Simulation summary

InSbO<sub>4</sub> (#113) / r2SCAN+rVV10 / volume: 12.1 Å³/atom
Cu<sub>2</sub>ZrSi (#225) / PBE / volume: 14.7 Å³/atom
CsSr<sub>2</sub>Pb<sub>3</sub>F<sub>11</sub> (#8) / r2SCAN / density: 5.88 g/cm³ / energy above competing phases: 40 meV/atom / cohesive energy: 4.47 eV/atom
2H-YCuO<sub>2</sub> / r2SCAN+rVV10 / calculated band gap: 2.93 eV; vs experiment: YCuO2 (phase not stated): optical gap = 3.5 eV
LaEuPd6 (P4/mmm) / r2SCAN / volume: 18.2 Å³/atom
SrRh<sub>2</sub>B<sub>2</sub> (#70), (101) surface plane / r2SCAN / surface energy: 1.43 J/m2
Th2Os2Pb (Cmmm) / r2SCAN / density: 14.31 g/cm³ / cohesive energy: 6.44 eV/atom / states at Fermi level: 0.868 per eV per atom
Ga3AlO6 (Cm) / HSE06 / calculated least direct gap: 4.61 eV / calculated band gap with spin-orbit coupling: 4.56 eV; vs experiment: Al0.5Ga1.5O3 (alloy, monoclinic beta, C2/m): band gap = 5.15 eV (film, XPS energy loss onset)
Ra<sub>2</sub>Pt<sub>2</sub>H (#187) / r2SCAN / net moment: 0.00 μB/atom
RbBeVO<sub>4</sub> (#216) / r2SCAN / energy of formation: -2.68 eV/atom
Ce<sub>4</sub>H(NH<sub>2</sub>)<sub>3</sub>N<sub>4</sub> (#8), (310) surface plane / r2SCAN+rVV10 / surface energy: 0.67 J/m2
Y<sub>3</sub>Ni<sub>8</sub> (#115) / r2SCAN / volume: 15.5 Å³/atom
LaNi<sub>3</sub> (#166) / r2SCAN / volume: 15.0 Å³/atom; vs experiment: volume = 15.56 Å³/atom (diffraction)
Cu3TaTe2Se2 (Cmm2) / HSE06+D3 / calculated least direct gap: 2.32 eV / density: 7.06 g/cm³ / energy above competing phases: 32 meV/atom
Ba<sub>2</sub>PbHfO<sub>6</sub> (#225) / r2SCAN / energy of formation: -2.79 eV/atom
TiN: the TiN(001) surface with 2 Al added and 1 N removed, structure 2d5180 / our DFT code (PBEsol) / energy from the start: 2.24 eV
1T-TiS<sub>2</sub> / vdW-DF-cx / calculated band gap: 0.00 eV; vs experiment: optical gap = 0.7 eV (C6 (CdI2 type), 298 K, near-stoichiometric, slightly Ti-rich)
Ba<sub>2</sub>SrPt (#156) / r2SCAN+rVV10 / calculated band gap: 0.00 eV
1.4 um AlGaIn2As4 (dopant conc. 2E+16 cm-3) / PBEsol / energy above the binaries: 16.6 meV per atom
NaCaAs (#129) / r2SCAN / calculated band gap: 1.50 eV
TaC/HfO<sub>2</sub> (2.5 nm)/SiO<sub>2</sub> (0.5 nm) with 3 N in the oxygen plane and 2 Hf in the contact plane / PBEsol rigid separation / work of separation: 7.32 J/m²
LiPO<sub>3</sub> (#40) / r2SCAN+rVV10 / volume: 13.7 Å³/atom; vs experiment: LiPO3 (P21/c): volume = 11.91 Å³/atom (diffraction)
SrAl<sub>2</sub>S<sub>4</sub> (#122) / HSE06 / calculated band gap: 3.10 eV
C: diamond with 1 C and 3 H added, in charge state +1, structure d39f00 / our DFT code (PBEsol) / energy from the start: -1.00 eV
Br|Si3|Cl with 10×10¹² electrons per cm² / VASP (PBE, rigid bands) / Stark shift of the gap: -5 meV / gate voltage: 0.837 V / capacitance-equivalent thickness: 1.49 nm
chalcopyrite ZnSnAs<sub>2</sub>, (110) surface plane / r2SCAN+rVV10 / semilocal electron affinity: 4.52 eV / semilocal ionisation energy: 5.03 eV
MgCd<sub>2</sub>I<sub>6</sub> (#162), (2-1-12) surface plane / r2SCAN+rVV10 / surface energy: 0.20 J/m2
ThGeS (#164), no spin / r2SCAN+rVV10 / volume: 26.0 Å³/atom; vs experiment: ThGeS (I4/mmm): volume = 22.18 Å³/atom (diffraction)
AcSBr (#166) / r2SCAN / density: 5.81 g/cm³ / energy above competing phases: 18 meV/atom / cohesive energy: 5.08 eV/atom
KSrBi<sub>2</sub>O<sub>6</sub> (#146) / r2SCAN / density: 6.32 g/cm³ / energy above competing phases: 63 meV/atom / cohesive energy: 4.02 eV/atom / states at Fermi level: 0.28 per eV per atom
GaAs (dopant: Be, doping density: 10^19.2/cm³, growth: 950 °C at anion share 0.5) / HSE (33% exact exchange) defect energies in mass action / log10 of the holes per cm³: 19.20 / log10 of the compensating charge per cm³: 14.57 / log10 of the solubility per cm³: 20.22 / supersaturation: -0.510 eV
Rb<sub>2</sub>LiScCl<sub>6</sub> (#225) / r2SCAN+rVV10 / density: 2.89 g/cm³ / energy above competing phases: -18 meV/atom / cohesive energy: 3.95 eV/atom